DFT results

PET-OMAD-S (machine-learned potential) predicts that NbO2 (C2/m) (remark: doubtful: it relaxed to a cell whose proportions differ from the given one's by over 8%) has a V/N of 13.0 Å^3/atom. In the lab, NbO2 (I41/a) shows a volume of 11.68 Å³/atom (diffraction).
MACE-MPA-0 (machine-learned potential) predicts that K2CaTiO4 (Pmm2) has a V/N of 14.6 Å^3/atom.